When alpha-tungsten is calculated with rSCAN, the calculated band gap is 0.0 eV. As measured, it has a band gap of 0 eV (a metal, no gap).

When In2AlPAs2 (P3m1) (at 6 GPa) is calculated with DFT-PBEsol, the calculated band gap is 0.8 eV.

We ran DFT-PBEsol on Tl2YBiS4 (P2/m) and found that its calculated band gap is 0.6 eV.

We ran DFT-PBEsol on UAsS (#139) and found that its calculated band gap is 0.0 eV. When UAsS (P4/nmm) is measured, the band gap is 0 eV (a metal, no gap).